r²SCAN run on Rh₄Co₃Li (space group I4/mmm) finished: heat of formation = -0.05 eV atom⁻¹
r²SCAN run on GdO₂H₂Cl (space group P2₁/m) finished: volumetric mass density = 5.19 g/cm^3, energy relative to competing phases = -48 meV per atom, atomization energy per atom = 4.88 eV atom⁻¹
r²SCAN run on SnAuLa (space group P6̄2m) finished: volumetric mass density = 9.70 g/cm^3, atomization energy per atom = 4.37 eV atom⁻¹, DOS(E_F) = 0.506 per eV per atom
r²SCAN+rVV10 run on ScCsBr₃ (space group P6₃/mmc) finished: atomic volume = 32.1 Å^3/atom
r²SCAN+U run on MnAgK₂Br₆ (space group P2₁/c) finished: volumetric mass density = 4.06 g/cm^3, DOS(E_F) = 0.173 per eV per atom
r²SCAN run on Fe₂PbNaO₆ (space group P312) (remark: the magnetic order is undecided) finished: net spin moment = 0.30 μB per atom
r²SCAN run on NpCe₂O₆ (space group P3̄m1) finished: shear modulus μ = 75 GPa, elastic modulus = 199 GPa
r²SCAN+U run on NiSr₂TeO₆ (space group Fm3̄m) finished: atomic volume = 12.4 Å^3/atom [measured: NiSr2TeO6 (C2/m): volume 12.34 Å³/atom (diffraction)]
r²SCAN+rVV10 run on GaSiS (space group R3̄m) finished: heat of formation = -0.49 eV atom⁻¹
r²SCAN+rVV10 run on Cs₃P₁₁ (space group R32) finished: net spin moment = 0.00 μB per atom
r²SCAN+U run on Mn₄B₆O₁₃ (space group I4̄3m) finished: shear modulus μ = 75 GPa, elastic modulus = 198 GPa
r²SCAN run on LiAlSiO4 (space group I-4) finished: atomic volume = 11.4 Å^3/atom [measured: LiAlSiO4 (Pna21): volume 11.54 Å³/atom (diffraction)]
r²SCAN run on CrZnKO₃ (space group R3m) finished: atomic volume = 11.9 Å^3/atom
r²SCAN+rVV10 run on NH₄FeCl₄ (space group I4₁/a) finished: net spin moment = 0.00 μB per atom
r²SCAN+U run on ordered K₀.₅Na₀.₅VCl₃ (space group P312) finished: atomic volume = 24.8 Å^3/atom
r²SCAN+rVV10 run on RhAuO₂ (space group R3̄m) finished: net spin moment = 0.00 μB per atom
r²SCAN run on MnLaSrO₄ (space group I4mm) finished: heat of formation = -3.01 eV atom⁻¹
r²SCANh run on LiAlS₂ (lithium aluminum disulfide) (space group P4̄m2) finished: theoretical direct band gap = 4.43 eV, volumetric mass density = 2.09 g/cm^3, energy relative to competing phases = 25 meV per atom
r²SCAN run on CoNi₃Li₄O₈ (space group C2/m) finished: theoretical energy gap = 0.00 eV
r²SCAN+rVV10 run on Cs2KScBr6 (space group I4/m) finished: volumetric mass density = 3.76 g/cm^3, atomization energy per atom = 3.61 eV atom⁻¹
r²SCAN+U run on Fe₃Ba₄O₁₀ (space group C2/m) finished: atomic volume = 14.5 Å^3/atom
HSE run on Ag2CrO4 (space group Fd-3m) finished: theoretical direct band gap = 2.49 eV
r²SCAN run on TaCr2C2 (space group Cmcm) finished: site magnetic moment (max.) = 2.10 μB, magnetisation μ_0M = 0.00 T, magnitude of the spin polarization at the Fermi level = 0.0 %, E(lowest non-FM order) − E(FM) = -138.3 meV per magnetic atom
r²SCAN run on In₆Co₅Rb (space group P6/mmm) finished: atomic volume = 19.9 Å^3/atom